Calculations on bcc antimony (at 1 gigapascals) with GW (G0W0@PBE) yield a calculated band gap of 0.0 eV. Experimentally, Sb (amorphous) at ambient pressure has a band gap of 0.1 eV.
With B3LYP, we obtain for CuAlTe2 (space group I-42d) (-0.75% uniaxial strain along [001]) a calculated band gap of 2.5 eV. When unstrained CuAlTe2 (I-42d) is measured, the band gap is 2.18 eV (single crystal, 80 K, absorption edge from transmission and reflection).
With MS0, we obtain for SnBiS (space group C2/m, no. 12) a calculated band gap of 0.0 eV.
With PBEsol+DMFT, we obtain for Cu3AgPb2S4Se2 (space group P1) a calculated band gap of 0.0 eV.
With sX-LDA, we obtain for arsenic trisulfide (space group P-1, no. 2) ([010] axis strained uniaxially by +1%) a calculated band gap of 2.4 eV. Experiment gives unstrained As2S3 (monoclinic alpha (orpiment), P21/c) a band gap of 2.7 eV (optical absorption).
Calculations on Ta3Ti3In2 (space group I4mm, no. 107) with HSE06 yield a calculated band gap of 0.0 eV.
Calculations on Mn4Co8ZnIn3 (space group Pm-3m, no. 221) (under biaxial strain of -0.5% in the (110) plane) with HSE06 yield a calculated band gap of 0.0 eV.
With PBEsol, we obtain for Cu2HgGeSe2Te2 (space group Amm2, no. 38) ([100] axis strained by +3.6%, remaining dimensions unchanged) a calculated band gap of 0.0 eV.
With v2-sregTM, we obtain for RhNi7 (space group Fm-3m, no. 225) (under biaxial strain of -2.4% in the (001) plane) a calculated band gap of 0.0 eV.
With PBEsol, we obtain for FePtPd3Ir3 (space group Pmm2, no. 25) (magnetic ordering: 120° spiral) a calculated band gap of 0.0 eV.
With PBEsol+SOC, we obtain for TaRu (space group P4/nmm, no. 129) a calculated band gap of 0.0 eV.
With HISS, we obtain for cubic perovskite BaNpO3 (remark: doubtful) a calculated band gap of 0.0 eV.
Calculations on Sn2PtS3Se3 (space group P3m1, no. 156) (at 1.5 gigapascals) with HSE06+D3 yield a calculated band gap of 0.8 eV.
Calculations on NbSn3Se6Te2 (space group P3m1, no. 156) with rev-vdW-DF2 yield a calculated band gap of 0.0 eV.
With r2SCAN0, we obtain for SnSi4Ge5 (space group Imm2, no. 44) a calculated band gap of 1.6 eV.
With HSE06, we obtain for CuTiS3 (space group P21/m, no. 11) a calculated band gap of 0.0 eV.
Calculations on Ba2CoOsO6 (space group I4/mmm, no. 139) with PBEsol (remark: not the ground state) yield a calculated band gap of 0.0 eV.
With HSE06, we obtain for spinel nickel germanate ([110] axis strained uniaxially by -3%) a calculated band gap of 3.9 eV.
Calculations on ScTaS4 (space group P2/m, no. 10) (+2.4% (100) biaxial strain, out-of-plane dimension fixed) with r2SCAN+D3(BJ) yield a calculated band gap of 0.4 eV.
Calculations on V3Te (space group I-42m, no. 121) with HSE06 yield a calculated band gap of 0.0 eV.
Calculations on Y2Sc3Ga2N7 (space group I4mm, no. 107) with PBEsol (remark: doubtful: the gap is so narrow that the bands may be crossed or inverted) yield a calculated band gap of 0.1 eV.
Calculations on Ta2NiAs (space group P21/m, no. 11) with vdW-DF3-opt1 yield a calculated band gap of 0.0 eV.
Calculations on Sn5C4O (space group Immm, no. 71) (under biaxial strain of -3% in the (001) plane) with HSE06 yield a calculated band gap of 0.0 eV.
With SOGGA, we obtain for Pt4CuZn3 (space group I4/mmm) (-1.5% biaxial strain in the (110) plane) a calculated band gap of 0.0 eV.
Calculations on InAl4AsSb4 (space group Imm2, no. 44) with mBJ yield a calculated band gap of 1.5 eV.
With B1WC, we obtain for CaLu2ZrO6 (space group R3) a calculated band gap of 5.9 eV.
Calculations on Ga5P2As2Sb (space group C2, no. 5) with HSE06 yield a calculated band gap of 1.7 eV.
With r2SCANh, we obtain for PMCA silver zinc tin sulfide (P-42m-type order, 67% pairs of dissimilar atoms) a calculated band gap of 1.3 eV.
Calculations on baddeleyite titanium dioxide ([010] axis strained uniaxially by +3%) with PBE0 yield a calculated band gap of 4.5 eV. In experiments on TiO2 (TiO2(B)), the band gap is 3.0 eV (n-type).
With LDA, we obtain for Mn2FeSi (space group P4/mmm, no. 123) a calculated band gap of 0.0 eV.
With r²SCAN, we obtain for Sr3MoO6 (space group P21/c, no. 14) (+2% (100) biaxial strain, out-of-plane dimension fixed) a calculated band gap of 2.6 eV.
With SCAN, we obtain for NaGaS2 (space group I-42d) a calculated band gap of 3.2 eV.